{"compound": "LaRh3Ga2", "space_group": "P6/mmm", "system": "wavelength: 633, thickness: 10", "method": "r²SCAN+rVV10", "smallest principal plasma frequency ħω_p [eV]": 3.43, "reflectivity R(λ = 633 nm) [%]": 59, "negative of the ratio of the real to the imaginary part of the permittivity at 633 nm": 0.02, "L* value": 83, "red–green coordinate a*": -8, "b* value": 14}
{"compound": "NaSbTe2", "space_group": "P63/mmc", "observed": "NaSbTe2 (alloy, Fm-3m): band gap 0.47 eV", "method": "QSGW with the vertex", "QP energy gap at the vertex-corrected QSGW level [eV]": 0.94, "minimum vertical gap E_g,dir at the vertex-corrected QSGW level [eV]": 1.24}
{"compound": "rock salt InP", "space_group": "Fm-3m, No. 225", "observed": "InP (F-43m): density 4.79 g/cm³ (300 K), cohesive energy 3.36 eV per atom (atomisation enthalpy)", "method": "DFT (r2SCAN)", "ρ_calc [g/cm^3]": 5.84, "E_compound − E_competing phases [meV per atom]": 277, "cohesive energy E_c [eV atom⁻¹]": 2.99, "DOS at E_F [per eV per atom]": 0.56}
{"compound": "CuZnC3N3", "space_group": "Ima2, No. 46", "method": "DFT (r2SCAN)", "remark": "without LO-TO splitting", "top zone-centre optical mode [cm-1]": 2288}
{"compound": "Au2Pb", "space_group": "Fd-3m", "observed": "formation enthalpy -1.2 kJ/mol (MgCu2 type (C15), 298 K)", "method": "DFT (r2SCAN)", "formation energy [eV atom⁻¹]": -0.06}
{"compound": "Sn3MgBa", "space_group": "Pnma, No. 62", "method": "DFT (r2SCAN)", "magnetic moment [μB per atom]": 0.00}
{"compound": "As2Te3", "space_group": "P-3m1", "observed": "As2Te3 (monoclinic, C2/m): band gap 1.0 eV (0 K)", "method": "rev-vdW-DF2", "computed lowest direct bandgap [eV]": 0.22}
{"compound": "TaHgO3", "space_group": "P-31m, No. 162", "method": "a fit to the RPA's screening (on r²SCAN's bands)", "screening parameter μ [Å⁻¹]": 1.22}
{"compound": "CrP2", "space_group": "C2/m, No. 12", "method": "DFT (r2SCAN)", "ω_max(Γ) without LO-TO splitting [cm-1]": 516, "minimum optical vibrational frequency [cm-1]": 242, "root-mean-square vibrational frequency [cm-1]": 319}
{"compound": "CeSiO4", "space_group": "I41/amd, No. 141", "method": "DD-r²SCANH with spin-orbit coupling", "computed energy gap [eV]": 3.60}
{"compound": "CrB-type YSi", "observed": "density 4.53 g/cm³ (X-ray)", "method": "DFT-PBEsol", "ρ_calc [g/cm^3]": 4.61, "DOS at E_F [per eV per atom]": 0.53}
{"compound": "AcBa2N2", "space_group": "P-3m1, No. 164", "method": "r²SCAN+rVV10", "formation energy [eV atom⁻¹]": -0.92}